First-principles data

- Cs4Na2Li2TeSe3 (Fmm2, #42): r²SCAN atomic volume 33 Å^3/atom
- TiNbMoZn (P4mm, #99): MS0 atomic volume 16 Å^3/atom
- SrAl2GaGe (Imm2, #44): GGA-PBEsol atomic volume 21 Å^3/atom
- TiAgAl2 (P4/mmm, #123): r²SCAN atomic volume 16 Å^3/atom
- Al3PBi2 (P3m1, #156): vdW-DF3-opt1 atomic volume 28 Å^3/atom
- CsScS2 (P63/mmc), at 6 GPa: DFT-LDA atomic volume 22 Å^3/atom
- WMoS4 (P-6m2), +1.5% biaxial strain in the (0001) plane: GFN1-xTB (tight binding) (remark: doubtful: it relaxed to a cell whose proportions differ from the given one's by over 8%) atomic volume 18 Å^3/atom
- CdZn5STe5 (Cm, #8): Stillinger-Weber (force field) atomic volume 28 Å^3/atom
- InGa2P2As (I-4m2, #119), at 1.5 GPa: r²SCAN atomic volume 22 Å^3/atom
- orthorhombic Cu3Ge: MACE-MPA-0 (machine-learned potential) atomic volume 13 Å^3/atom
- CaOBr (C2/m, #12): DFT-LDA atomic volume 20 Å^3/atom
- In2O3 (P63/mmc, #194): MACE-MPA-0 (machine-learned potential) atomic volume 14 Å^3/atom [experimental value: In2O3 (R-3c): volume 12.61 Å³/atom (diffraction)]
- Sc4Co (I4/m, #87), +0.5% biaxial strain in the (100) plane: r²SCAN atomic volume 21 Å^3/atom
- WRu2Cu (Pmmm): PET-MAD-S 1.6 (machine-learned potential) atomic volume 14 Å^3/atom
- GaB2N2As (P3m1, #156): r2SCAN+rVV10 atomic volume 11 Å^3/atom
- Hf2GaC (R3m): r2SCAN+SOC atomic volume 16 Å^3/atom